Calculated properties

Q: What does r2SCAN+U give for rhombohedral CaMnO₄Se (R-3, No. 148)?
A: The site magnetic moment (max.) is 3.95 μB, the saturation magnetisation μ_0M_s is 0.00 T and the lowest energy among non-FM spin configurations, referenced to FM is -42 meV per magnetic atom.

Q: What does r2SCAN give for orthorhombic Co₃La₂ (Cmce, No. 64)?
A: The site magnetic moment (max.) is 1.64 μB, the saturation magnetisation μ_0M_s is 0.00 T, the Fermi-level spin polarization magnitude is 0.00 % and the lowest energy among non-FM spin configurations, referenced to FM is -34 meV per magnetic atom.
As measured, it has an ordered moment of 0.35 μB (powder, for Co, neutron diffraction).

Q: What does r2SCAN+rVV10 give for GaNbWS5 (P63mc) (remark: the magnetic order is undecided)?
A: The site magnetic moment (max.) is 0.24 μB, the saturation magnetisation μ_0M_s is 0.03 T, the Fermi-level spin polarization magnitude is 74 % and the lowest energy among non-FM spin configurations, referenced to FM is -2 meV per magnetic atom.

Q: What does r2SCAN give for Cu2VO5 (P-1)?
A: The site magnetic moment (max.) is 0.92 μB, the saturation magnetisation μ_0M_s is 0.00 T and the lowest energy among non-FM spin configurations, referenced to FM is -7 meV per magnetic atom.

Task: estimate the r2SCAN result for monoclinic In₂CuGeO₆ (P2₁/c, No. 14).
Answer: site magnetic moment (max.) 0.66 μB, saturation magnetisation μ_0M_s 0.00 T and lowest energy among non-FM spin configurations, referenced to FM -8 meV per magnetic atom

Task: estimate the r2SCAN result for tetragonal Al₈Fe₃Mo (P4/mmm, No. 123).
Answer: site magnetic moment (max.) 1.07 μB, saturation magnetisation μ_0M_s 0.00 T, Fermi-level spin polarization magnitude 0.00 % and lowest energy among non-FM spin configurations, referenced to FM -15 meV per magnetic atom

Task: estimate the r2SCAN result for orthorhombic Y₃B₂ (Pmma, No. 51) (remark: the magnetic order is undecided).
Answer: site magnetic moment (max.) 0.45 μB, saturation magnetisation μ_0M_s 0.15 T, Fermi-level spin polarization magnitude 2 % and lowest energy among non-FM spin configurations, referenced to FM 0.0 meV per magnetic atom

Q: What does r2SCAN+rVV10 give for rhombohedral CoAgBr₃ (R3c, No. 161)?
A: The site magnetic moment (max.) is 2.52 μB, the saturation magnetisation μ_0M_s is 0.00 T and the lowest energy among non-FM spin configurations, referenced to FM is -75 meV per magnetic atom.

Task: estimate the r2SCAN+U+rVV10 result for triclinic RuSiO₆ (P-1, No. 2).
Answer: site magnetic moment (max.) 1.33 μB, saturation magnetisation μ_0M_s 0.06 T and lowest energy among non-FM spin configurations, referenced to FM -238 meV per magnetic atom

Q: What does r2SCAN+U give for orthorhombic V₂SiO₄ (Imma, No. 74)?
A: The site magnetic moment (max.) is 2.17 μB, the saturation magnetisation μ_0M_s is 0.00 T and the lowest energy among non-FM spin configurations, referenced to FM is -268 meV per magnetic atom.

Task: estimate the r2SCAN result for orthorhombic Ni₈MnV₃ (Fmmm, No. 69).
Answer: site magnetic moment (max.) 3.21 μB, saturation magnetisation μ_0M_s 0.00 T, Fermi-level spin polarization magnitude 0.00 % and lowest energy among non-FM spin configurations, referenced to FM -23 meV per magnetic atom

Q: What does r2SCAN+U give for orthorhombic InCoLaO₅ (Pnma, No. 62) (remark: the magnetic order is undecided)?
A: The site magnetic moment (max.) is 2.33 μB, the saturation magnetisation μ_0M_s is 0.32 T, the Fermi-level spin polarization magnitude is 98 % and the lowest energy among non-FM spin configurations, referenced to FM is 0.0 meV per magnetic atom.

Q: What does r2SCAN give for orthorhombic MnReGe₂ (Pmc2₁, No. 26)?
A: The site magnetic moment (max.) is 3.28 μB, the saturation magnetisation μ_0M_s is 0.00 T, the Fermi-level spin polarization magnitude is 0.00 % and the lowest energy among non-FM spin configurations, referenced to FM is -16 meV per magnetic atom.

Q: What does r2SCAN give for cubic Ru₃Ba₂O₉ (I23, No. 197)?
A: The site magnetic moment (max.) is 1.29 μB, the saturation magnetisation μ_0M_s is 0.00 T, the Fermi-level spin polarization magnitude is 0.00 % and the lowest energy among non-FM spin configurations, referenced to FM is -112 meV per magnetic atom.

Q: What does r2SCAN+U give for trigonal Pd₂NiO₅ (P-3, No. 147) (remark: the magnetic order is undecided)?
A: The site magnetic moment (max.) is 1.65 μB, the saturation magnetisation μ_0M_s is 0.00 T and the lowest energy among non-FM spin configurations, referenced to FM is -4 meV per magnetic atom.

Q: What does r2SCAN give for hexagonal Fe₉Hf₂Th (P6₃/mmc, No. 194)?
A: The site magnetic moment (max.) is 2.68 μB, the saturation magnetisation μ_0M_s is 1.22 T, the Fermi-level spin polarization magnitude is 23 % and the lowest energy among non-FM spin configurations, referenced to FM is 78 meV per magnetic atom.

Task: estimate the r2SCAN+rVV10 result for trigonal Ga₂PtCoTe₆ (P-3m1, No. 164) (remark: the magnetic order is undecided).
Answer: site magnetic moment (max.) 0.72 μB, saturation magnetisation μ_0M_s 0.02 T, Fermi-level spin polarization magnitude 64 % and lowest energy among non-FM spin configurations, referenced to FM 0.0 meV per magnetic atom

Q: What does r2SCAN+U give for Ca2TiF6 (P-31m) (remark: the magnetic order is undecided)?
A: The site magnetic moment (max.) is 1.45 μB, the saturation magnetisation μ_0M_s is 0.18 T and the lowest energy among non-FM spin configurations, referenced to FM is 0.0 meV per magnetic atom.

Q: What does r2SCAN give for orthorhombic Pt₃O₄ (Cmmm, No. 65)?
A: The site magnetic moment (max.) is 0.12 μB, the saturation magnetisation μ_0M_s is 0.08 T, the Fermi-level spin polarization magnitude is 17 % and the lowest energy among non-FM spin configurations, referenced to FM is 8.4 meV per magnetic atom.

Q: What does r2SCAN+rVV10 give for V3NiSb5 (P-1)?
A: The site magnetic moment (max.) is 2.10 μB, the saturation magnetisation μ_0M_s is 0.00 T and the Fermi-level spin polarization magnitude is 0.00 %.

Task: estimate the r2SCAN+U result for cubic Fe₅KO₈ (P4₃32, No. 212).
Answer: site magnetic moment (max.) 3.90 μB, saturation magnetisation μ_0M_s 0.37 T and lowest energy among non-FM spin configurations, referenced to FM -253 meV per magnetic atom

Q: What does HSE06 give for monoclinic ScMnMg₃N₄ (Cm, No. 8)?
A: The site magnetic moment (max.) is 3.39 μB, the saturation magnetisation μ_0M_s is 0.00 T and the lowest energy among non-FM spin configurations, referenced to FM is -24 meV per magnetic atom.

Task: estimate the r2SCAN result for monoclinic RuCu₂O₃ (C2/m, No. 12).
Answer: site magnetic moment (max.) 0.70 μB, saturation magnetisation μ_0M_s 0.00 T, Fermi-level spin polarization magnitude 0.00 % and lowest energy among non-FM spin configurations, referenced to FM -7 meV per magnetic atom

Q: What does PBEsol give for Fe4N (I4/mmm)?
A: The site magnetic moment (max.) is 2.92 μB, the saturation magnetisation μ_0M_s is 1.84 T, the Fermi-level spin polarization magnitude is 36 % and the lowest energy among non-FM spin configurations, referenced to FM is 18 meV per magnetic atom.
In experiments on Fe4N (γ', Pm-3m), the ordered moment is 2.01 μB (for Fe, Fe(II) face-centre site, neutron or hyperfine field) and the saturation magnetisation is 1.8 T (298 K).